Computed values

At the vdW-DF3-opt2 level, Mo2SSe2Te [R3m] shows a calculated largest energy gap near the Fermi level of 0.454 eV and a calculated E_LUMO − E_HOMO of 0.454 eV.
According to DFT-r2SCAN, Br_O in orthorhombic Ge2 N2 O1 [Cmc2₁] (25% Br) has a calculated largest energy gap near the Fermi level of 2.429 eV and a calculated E_LUMO − E_HOMO of 0.000 eV.
At the WC level, rhombohedral Ag1 I5 Na4 [R3̄m] shows a calculated largest energy gap near the Fermi level of 2.641 eV and a calculated E_LUMO − E_HOMO of 2.641 eV.
At the DFT-HSE06 level, In_Cd in orthorhombic Cd2 Hg1 Mg1 Te4 [Amm2] (1 in 8) shows a calculated largest energy gap near the Fermi level of 0.960 eV and a calculated E_LUMO − E_HOMO of 0.000 eV.
According to DFT-PBEsol, P_N (site 1 of 3) in a sheet of B2 C8 Cu1 N8 (1 in 8) (remark: doubtful) has a calculated largest energy gap near the Fermi level of 2.893 eV.
At the mBEEF level, As substituting for Se in LiCu2TaSe4 [P-42m] (1 in 16) shows a calculated largest energy gap near the Fermi level of 1.419 eV and a calculated E_LUMO − E_HOMO of 0.130 eV.
At the DFT-HSE06 level, CsHPtF6 [C2] shows a calculated largest energy gap near the Fermi level of 4.598 eV and a calculated E_LUMO − E_HOMO of 4.598 eV.
According to DFT-PBEsol, Se substituting for O (site 1 of 2) in Pb3O4 [P42/mbc] (1 in 16) has a calculated largest energy gap near the Fermi level of 1.230 eV and a calculated E_LUMO − E_HOMO of 1.230 eV. When undoped Pb3O4 (P42/mbc) is measured, the band gap is 2.1 eV (powder, optical).
According to DFT-HSE06, Zn_Cu in orthorhombic Cu1 In1 S1 Se1 [I2₁2₁2₁] (1 in 8) has a calculated largest energy gap near the Fermi level of 0.864 eV and a calculated E_LUMO − E_HOMO of 0.000 eV. As measured, undoped Cu1 In1 S1 Se1 (alloy, I-42d) has a band gap of 1.2 eV.
According to DFT-HSE06, a neutral Y-on-Sc antisite (site 2 of 2) in YSc3Al2N6 [P2/m] (24-atom cell) has a calculated largest energy gap near the Fermi level of 1.306 eV and a calculated E_LUMO − E_HOMO of 1.306 eV.
At the DFT-PBEsol level, Rb2Ba3Cu2Sb2S10 [P-1] shows a calculated largest energy gap near the Fermi level of 1.162 eV and a calculated E_LUMO − E_HOMO of 1.162 eV.
According to GW (G₀W₀@PBE), Ga7Te10 [R32] has a calculated largest energy gap near the Fermi level of 1.648 eV and a calculated E_LUMO − E_HOMO of 1.648 eV.
At the M05-2X level, triclinic Ba3 Cs2 Cu2 S10 Sb2 [P1̄] shows a calculated largest energy gap near the Fermi level of 5.295 eV and a calculated E_LUMO − E_HOMO of 5.295 eV.
At the DFT-r2SCAN level, Cl substituting for F (next to 6 K) in FrK2F3 [P-3m1] (8.33% Cl) shows a calculated largest energy gap near the Fermi level of 5.669 eV and a calculated E_LUMO − E_HOMO of 5.669 eV.
At the DFT-PBEsol level, Sb_Bi in orthorhombic Au1 Bi1 Cs2 [Cmcm] (1 in 8) shows a calculated largest energy gap near the Fermi level of 0.928 eV and a calculated E_LUMO − E_HOMO of 0.928 eV.
At the M08-SO level, monoclinic In5 N1 P4 [Cm] shows a calculated largest energy gap near the Fermi level of 1.433 eV and a calculated E_LUMO − E_HOMO of 1.433 eV.
According to DFT-PBEsol, a neutral O vacancy (next to 1 Ge, 1 Ti and 1 Zr) in Zr2TiGeO8 [C2/m] (36-atom cell) has a calculated largest energy gap near the Fermi level of 1.147 eV and a calculated E_LUMO − E_HOMO of 1.147 eV.
According to DFT-HSE06, neutral V_Ga (site 1 of 2) in rhombohedral Al3 As7 Ga4 [R3] (56-atom cell) has a calculated largest energy gap near the Fermi level of 1.690 eV and a calculated E_LUMO − E_HOMO of 0.000 eV.
At the HSE06+D3(BJ) level, Zr substituting for Ta in Ta2W2O11 [R-3m] (1 in 4) shows a calculated largest energy gap near the Fermi level of 3.838 eV, a calculated E_LUMO − E_HOMO of 0.000 eV, a total spin magnetic moment of the cell of 1 μB and a largest atomic spin magnetic moment of 0.322 μB.
At the DFT-HSE06 level, neutral V_In (site 3 of 5) in orthorhombic As2 Ga2 In5 P5 [Imm2] (28-atom cell) shows a calculated largest energy gap near the Fermi level of 0.662 eV and a calculated E_LUMO − E_HOMO of 0.000 eV.
At the DFT (LDA) level, As_Te in monoclinic Cd2 Hg1 Se1 Te2 [C2] (1 in 8) shows a calculated largest energy gap near the Fermi level of 0.271 eV and a calculated E_LUMO − E_HOMO of 0.000 eV.
At the DFT-HSE06 level, Zn_Al (site 2 of 5) in monoclinic Al5 As7 In3 P1 [Cm] (1 in 15) shows a calculated largest energy gap near the Fermi level of 1.394 eV and a calculated E_LUMO − E_HOMO of 0.000 eV.
At the DFT-HSE06 level, Sn3Si4Ge7 [R3] shows a calculated largest energy gap near the Fermi level of 0.985 eV and a calculated E_LUMO − E_HOMO of 0.985 eV.
According to GW (G₀W₀@r2SCAN), orthorhombic Na2 O4 Pd3 [Immm] has a calculated largest energy gap near the Fermi level of 1.615 eV and a calculated E_LUMO − E_HOMO of 1.615 eV.
At the DFT-HSE06 level, Se_P in tetragonal Mg1 P4 Si2 Zn1 [I4̄] (1 in 16) shows a calculated largest energy gap near the Fermi level of 1.832 eV and a calculated E_LUMO − E_HOMO of 0.000 eV.
At the DFT-HSE06 level, neutral Se_S (site 2 of 2) in rhombohedral ordered PbS₀.₇₅Se₀.₂₅ [R3̄m] (32-atom cell) shows a calculated largest energy gap near the Fermi level of 0.799 eV and a calculated E_LUMO − E_HOMO of 0.799 eV.
According to DFT-HSE06, Zn_Ga in chalcopyrite CuGaS₂ (1 in 8) (remark: doubtful) has a calculated largest energy gap near the Fermi level of 2.205 eV. Experimentally, undoped CuGaS2 (chalcopyrite, I-42d) has a band gap of 2.53 eV (298 K, direct).
At the DFT-r2SCAN level, tetragonal Cs1 Na2 Sb1 Se4 [I4̄2m] shows a calculated largest energy gap near the Fermi level of 1.994 eV and a calculated E_LUMO − E_HOMO of 1.994 eV.
According to DFT-HSE06, Cl_O (site 2 of 2) in trigonal Cu2 O4 Sc1 Y1 [P3̄m1] (1 in 16) has a calculated largest energy gap near the Fermi level of 1.442 eV, a calculated E_LUMO − E_HOMO of 1.227 eV, a total spin magnetic moment of the cell of 1 μB and a largest atomic spin magnetic moment of 0.168 μB.
According to DFT-PBEsol, S_O in orthorhombic Bi3 Br2 Na1 O4 [Amm2] (1 in 12) (remark: doubtful: it relaxed to a cell whose proportions differ from the given one's by over 8%) has a calculated largest energy gap near the Fermi level of 1.964 eV and a calculated E_LUMO − E_HOMO of 1.964 eV.
At the DFT-PBEsol level, a neutral In-on-Y antisite (site 3 of 3) in Y3In3Ga2N8 [Pm] (32-atom cell) shows a calculated largest energy gap near the Fermi level of 0.647 eV and a calculated E_LUMO − E_HOMO of 0.647 eV.
At the PBE0 level, neutral Se_Sn in rhombohedral S6 Se2 Sn3 Ti1 [R3̄m] (24-atom cell) shows a calculated largest energy gap near the Fermi level of 1.719 eV and a calculated E_LUMO − E_HOMO of 1.719 eV.